Task: estimate the r2SCAN+U result for K₂Fe(SO₄)F₂ (P2₁/m).
Answer: volume 15 Å³/atom

Q: What does r2SCAN give for Co₂PdPt₂ (P4/mmm)?
A: The volume is 14 Å³/atom.

Q: What does r2SCAN give for Ta5Ni2Ge3 (P21/m)?
A: The volume is 15 Å³/atom.

Q: What does r2SCAN+rVV10 give for RbCuO₂ (Cmcm)?
A: The volume is 19 Å³/atom.
Experiment gives it a volume of 19.50 Å³/atom (diffraction).

Task: estimate the r2SCAN result for Na5TlSe4 (C2).
Answer: volume 28 Å³/atom

Task: estimate the r2SCAN result for Li₂NiN (P6/mmm) (without spin polarization).
Answer: volume 11 Å³/atom

Task: estimate the r2SCAN result for Mg₂P₂O₇·2H₂O (P1).
Answer: volume 9 Å³/atom

Q: What does r2SCAN give for Sr₂MnAlAsO₃ (P4/nmm)?
A: The volume is 15 Å³/atom.

Q: What does r2SCAN+rVV10 give for CsPb₂Br₅ (P2₁/c)?
A: The volume is 33 Å³/atom.

Task: estimate the r2SCAN result for SrCdBiH (P3m1).
Answer: volume 25 Å³/atom

Task: estimate the r2SCAN+rVV10 result for Cs₂CuO₃ (C2/c).
Answer: volume 23 Å³/atom

Q: What does r2SCAN+rVV10 give for RbKPtC2 (P-3m1)?
A: The volume is 25 Å³/atom.

Q: What does r2SCAN+U give for Cr₂O₅ (Pmmn)?
A: The volume is 13 Å³/atom.

Q: What does r2SCAN give for LiLuF4 (I41/a)?
A: The volume is 12 Å³/atom.

Task: estimate the r2SCAN result for KFeS2 (C2/c).
Answer: volume 25 Å³/atom
Experimentally, it has a volume of 24.80 Å³/atom (diffraction).

Q: What does r2SCAN give for antiperovskite La₃AlC?
A: The volume is 28 Å³/atom.